r2SCAN gives WMoIr2Ni4 [Amm2] a calculated VBM–CBM gap of 0.00 eV.

PBEsol+DMFT predicts that intermetallic Ca₂Ni₂Cu [Immm] has a calculated VBM–CBM gap of 0.00 eV.

PBEsol predicts that Ag₂BiScSe₄ (silver bismuth scandium selenide) [Amm2] has an electron effective mass of 0.44 m₀.

r²SCAN+D3(BJ) predicts that C₆N₆O₃ [P2₁] has a lattice parameter along the a axis of 5.917 Å, a unit cell dimension b of 7.536 Å, a length of lattice vector c of 9.072 Å, a density ρ of 1.754 g/cm³, an average nearest-neighbor distance of 1.257 Å and a lattice angle β of the conventional cell of 107.2 °. As measured, it has a = 6.093, b = 7.504, c = 9.297 Å (293 K, on the paper's own axes).